- TaZrS4 (P2/m): HSE03+SOC density of states within about 0.4 eV of the Fermi level 0.328 states/eV per atom
- Y4AsSe3 (I4/mmm), phosphorus replacing selenium (PSe) (site 1 of 2), 1 in 12: DFT (r2SCAN) density of states within about 0.4 eV of the Fermi level 0.391 states/eV per atom
- Al2In2CaSrTe4Se4 (P2): DFT (r2SCAN) formation energy -1.10 eV per atom
- monoclinic CaGe2O5, phosphorus replacing germanium (PGe) (6-fold site), 1 in 8: DFT (PBEsol) calculated gap between filled and empty levels 0.000 eV
- VNa2KSe4, (100) slab, about 11 Å thick (on the ordered crystal's own axes), with Te for the outermost Se: DFT (PBEsol) mean distance to the nearest neighbour 2.591 Å, height between the outermost atoms 10.79 Å, distance from a replaced site to the nearest atom of the rest of the film 2.470 Å
- Sn3SiSeO7 (C2): DFT (PBEsol) mean electron effective mass 0.22 electron masses
- FeCo2Si (Fm-3m): DFT (r2SCAN) density of states within about 0.4 eV of the Fermi level 0.210 states/eV per atom, spin polarisation near the Fermi level 25.29 %, largest spin moment on one atom 3.186 μB [experiment: ordered moment = 2.6 μB (L2_1 full Heusler, for Fe, 300 K, XMCD at L2)]
- Bi3Sb5O4S8 (Imm2): EV93 (remark: doubtful: the gap is so narrow that the bands may be inverted) hole mass (harmonic mean over directions) 0.103 m_e
- ZnHgSe2 (P-4m2), chlorine replacing selenium (ClSe), 1 in 16: r2SCAN+D4 (remark: doubtful: it includes the strain energy of another functional's geometry) substitution energy 0.22 eV
- InAg2Sr2(010) surface (C2/c), 12.2 Å film: DFT (r2SCAN) density of states within about 0.2 eV of the Fermi level 0.696 states/eV per atom
- CsGeO6I (P312), neutral I interstitial, 27-atom cell, from the pure elements: DFT (r2SCAN) formation energy 2.46 eV
- CoLuH3(100) surface (Cmcm), 7.1 Å film: BEEF-vdW ionization potential 3.66 eV